Simulation summary

crystal	space group	functional	V/N [Å³ per atom]	observed
MgZn2As2P4	P-42m	DFT (LDA)	20.3	-
HfO$_{2}$	P4$_{2}$/nmc, tetragonal	DFT-PBE	11.3	HfO2 (P21/c): volume = 11.53 Å³/atom (diffraction)
GaAl$_{2}$B$_{3}$As$_{6}$	Cm, monoclinic	DFT-PBE	18.4	-
BiSbTe3	R3m	DFT (LDA)	31.5	-
Pb$_{2}$SeTe	Cm, monoclinic	GFN1-xTB (tight binding)	28.0	-
ZrV$_{2}$W$_{3}$Si$_{3}$	Amm2, orthorhombic	DFT (r2SCAN)	15.0	-
Na$_{3}$I$_{2}$Br	P$\bar{6}$m2, hexagonal	DFT-PBEsol	30.9	-
Sn$_{2}$Si$_{3}$Ge$_{5}$	Imm2, orthorhombic	DFT (LDA)	23.0	-
SiGe$_{7}$	P$\bar{4}$3m, cubic	AM05	22.8	-
cubic K3Sb	Fm-3m	DFT-PBEsol	37.0	volume = 38.29 Å³/atom (diffraction)
Al$_{2}$AsP	P3m1, trigonal	DFT (LDA)	21.3	-
Sr$_{2}$ZrTiO$_{6}$	Fm$\bar{3}$m, cubic	rigid-ion Morse (force field)	13.1	-
KSn$_{3}$P$_{3}$	Pnma, orthorhombic	DFT-PBE	29.5	-
ZrTi$_{2}$N$_{3}$	Immm, orthorhombic	rev-vdW-DF2	10.5	-
Cd$_{2}$P$_{2}$O$_{7}$	C2/m, monoclinic	DFT-PBE	13.0	Cd2P2O7 (P-1): volume = 12.12 Å³/atom (292 K, diffraction)
Hf$_{2}$Al$_{3}$	Fdd2, orthorhombic	PET-OMat-S (machine-learned potential)	18.2	-
β-Ge$_{3}$N$_{4}$	P6$_{3}$/m, hexagonal	SevenNet-l3i5 (machine-learned potential)	12.7	-
zinc-blende CdS	-	DFT (r2SCAN)	25.5	volume = 24.81 Å³/atom (diffraction)
NbAs$_{2}$	C2/m, monoclinic	MACE-MPA-0 (machine-learned potential)	18.1	volume = 18.01 Å³/atom (295 K, diffraction)
TaNbAsP	Imm2	DFT-PBEsol	16.3	-
Y2InCu	P4/mmm	DFT (r2SCAN)	24.1	-
ScAlPb4Nb2O12	Amm2	MACE-MPA-0 (machine-learned potential)	13.6	-
ZrTe	P-6m2	DFT (LDA)	23.1	volume = 23.68 Å³/atom (diffraction)
SnSi3O8	P2/m	DFT-PBE	9.1	-